Calculated properties

Within PBEsol, orthorhombic HfZrGa (Ima2) is found to have an average volume per atom of 19 Å3/atom. Within PBE+D3(BJ), monoclinic Hf3ZrTe3S2Se3 (Cm) (remark: doubtful) is found to have a near-Fermi-level density of states (DOS, window half-width ≈ 0.4 eV) of 0.186 states/eV per atom. The (010) surface of orthorhombic WSiGe (Pmmn) (16.0 Å slab) was studied in PBE (remark: doubtful: it includes the strain energy of another functional's geometry), where its surface energy σ equals 1.9 J/m2. Within PBE+D3(BJ), a neutral native molybdenum interstitial (Mo_{i}) in trigonal ordered W0.5Mo0.5S2 (P-3m1) (periodic cell with 48 atoms) is found to have a max. displacement of host atoms of 1.416 Å. A two-dimensional crystal of Bi4Sb2Te9 was studied in HSEsol, where its calculated band gap Eg equals 1.2 eV. An oxygen-for-arsenic substitution (OAs) (8-fold site) in tetragonal RbZn4As3 (P4/mmm) (substitution level 1/12) was studied in SevenNet-0+D3(BJ) (machine-learned potential) (remark: doubtful: it relaxed to a cell whose proportions differ from the given one's by over 8%), where its energy of substitution equals -1.1 eV. A zirconium-for-tantalum substitution (ZrTa) in rhombohedral Li2TaNbO6 (R-3) (substitution level 1/4) was studied in PBE, where its unit cell dimension a equals 5.231 Å, its c equals 13.94 Å, its average distance from the dopant site to its 6 nearest neighbors equals 2.091 Å and its ΔV_atom/V_atom equals 1.419 %. monoclinic WMoS2Se2 (Pm) was studied in HSE03, where its calculated widest band gap in the vicinity of the Fermi level equals 1.062 eV and its calculated electronic gap between occupied and empty levels equals 1.062 eV. In experiments on WMoS2Se2 (alloy, P63/mmc), the optical gap is 1.74 eV (nanostructure, UV-Vis absorbance). trigonal CdGeN2 (cadmium germanium nitride) (P3m1) was studied in PBE, where its near-Fermi-level density of states (DOS, window half-width ≈ 0.2 eV) equals 0.128 states/eV per atom. The (001) surface of LiGe (I41/amd) (17.1 Å film) was studied in PBEsol, where its E_vac − EF equals 3.3 eV. triclinic Os2Ru2GeSn3 (P1) was studied in MACE-MPA-0 (machine-learned potential), where its heat of formation equals 0.1 eV/atom. Within LDA, the (001) surface of rock-salt PbS (Fm-3m) (5.9 Å film) is found to have a mean nearest-neighbour distance of 2.641 Å, a slab thickness between the outermost nuclei of 2.800 Å and a minimum interatomic distance of 2.641 Å. A neutral missing zirconium atom (VZr) in monoclinic ordered Hf0.5Zr0.5O2 (Pc) (periodic cell with 24 atoms) was studied in PBEsol (remark: doubtful: the run may have ended in a false, metastable or unconverged electronic or spin state), where its net spin magnetization integrated over the cell equals 0.001 Bohr magnetons and its largest atomic spin magnetic moment equals 0.001 Bohr magnetons. Within PBE+D3(BJ), a neutral native selenium interstitial (Se_{i}) in trigonal Se (selenium) (P3121) (27-atom supercell, elemental reference states) (remark: doubtful: it includes the strain energy of another functional's geometry) is found to have a formation enthalpy of 2.4 eV. The (10-11) surface of hcp Y (P63/mmc) (8.2 Å film) was studied in PBEsol, where its E_vac − EF equals 3.2 eV. In experiments on Y (hcp, P63/mmc), the work function is 3.1 eV (polycrystal). Within r2SCAN, monoclinic KSbS2 (C2/c) is found to have a minimum interatomic distance of 2.441 Å.